Calculations on ScCoFeGe2 [I-4m2] with MACE-MPA-0 (machine-learned potential) yield a bulk modulus of 126 GPa.
Calculations on rhombohedral PtCaH2 [R-3m, No. 166] with DFT-PBEsol yield a bulk modulus of 54 GPa.
With DFT-HSE06, we obtain for orthorhombic ordered Mg0.4Zn0.6O [Imm2, No. 44] a bulk modulus of 137 GPa.
With DFT-PBEsol, we obtain for rhombohedral AgPd2B [R3m, No. 160] a bulk modulus of 145 GPa.
With MACE-MPA-0+D3(BJ) (machine-learned potential), we obtain for monoclinic IrCdRbBr4Cl2 [C2, No. 5] a bulk modulus of 13 GPa.
Calculations on tetragonal HfBaN2 [P4/nmm, No. 129] with DFT-r2SCAN yield a bulk modulus of 114 GPa.
With DFT (LDA), we obtain for tetragonal AlWTi2 [P4/mmm, No. 123] a bulk modulus of 162 GPa.
With DFT-PBEsol, we obtain for zircon-type ScVO4 [I41/amd] a bulk modulus of 161 GPa. Measurements on ScVO4 (I41/amd) find a bulk modulus of 178 GPa (zircon, 300 K, high-pressure powder XRD).
Calculations on rhombohedral ScFClI [R3m, No. 160] with rVV10 yield a bulk modulus of 37 GPa.
With DFT-PBEsol, we obtain for W2NbIr [P42/mmc] a bulk modulus of 303 GPa.
With DFT-PBEsol, we obtain for orthorhombic Ni6VTa [Cmmm, No. 65] a bulk modulus of 243 GPa.
With DFT-r2SCAN, we obtain for Ru4Ni2AlGa5 [I4mm] a bulk modulus of 204 GPa.
With PET-OMat-S+D3(BJ) (machine-learned potential), we obtain for trigonal Ga4Al2As3Sb3 [P3m1, No. 156] a bulk modulus of 59 GPa.
Calculations on MnPbSeTe [P4mm] with r2SCAN+rVV10 (remark: not the ground state) yield a bulk modulus of 45 GPa.
With PET-OMat-S (machine-learned potential), we obtain for rhombohedral Ga7P3As2Sb2 [R3m, No. 160] a bulk modulus of 58 GPa.
With DFT-PBEsol, we obtain for hexagonal Mn3Si [P6_3/mmc, No. 194] (remark: not the ground state) a bulk modulus of 197 GPa.
Calculations on rhombohedral SnCdPb2Se4 [R-3m, No. 166] with PET-OMat-S (machine-learned potential) yield a bulk modulus of 49 GPa.
Calculations on GaAl4P2As3 [Imm2] with DFT-PBEsol yield a bulk modulus of 77 GPa.
With PET-OMat-S+D3(BJ) (machine-learned potential), we obtain for tetragonal ordered Mg0.5Cd0.25Zn0.25S [P-42m, No. 111] a bulk modulus of 63 GPa.
Calculations on trigonal Ti3S2Se4 [P3m1, No. 156] with rVV10 yield a bulk modulus of 39 GPa.
Calculations on SnPb [P4/mmm] with DFT-PBEsol yield a bulk modulus of 52 GPa.
With DFT-PBEsol, we obtain for monoclinic ordered YHf0.5Zr0.5NO2 [C2, No. 5] a bulk modulus of 178 GPa.
Calculations on rammelsbergite (NiAs2) [Pnnm] with DFT-PBEsol yield a bulk modulus of 130 GPa.
Calculations on HfCuAg [I4mm] with PET-OMat-S (machine-learned potential) yield a bulk modulus of 126 GPa.
With DFT-PBEsol, we obtain for monoclinic Sn4MgSe5 [C2/m, No. 12] a bulk modulus of 55 GPa.
With DFT-PBEsol, we obtain for monoclinic BaTeF6 [C2/m, No. 12] a bulk modulus of 16 GPa.
With DFT-PBEsol, we obtain for tetragonal ordered Ba5In0.5Ga0.5 [I4/mmm, No. 139] a bulk modulus of 11 GPa.
With DFT-PBEsol, we obtain for rhombohedral Bi2ZnK4 [R-3m, No. 166] a bulk modulus of 12 GPa.
Calculations on rhombohedral Pt4Ru [R-3m, No. 166] with MACE-MPA-0 (machine-learned potential) yield a bulk modulus of 272 GPa.
With DFT-PBEsol, we obtain for cubic Ca6Ge2O [Fm-3m, No. 225] a bulk modulus of 45 GPa.
Calculations on tetragonal Al2Os2LaB [P4/mmm, No. 123] with DFT-PBEsol yield a bulk modulus of 161 GPa.
With DFT-PBEsol, we obtain for PdRhCo3 [Cmmm] a bulk modulus of 232 GPa.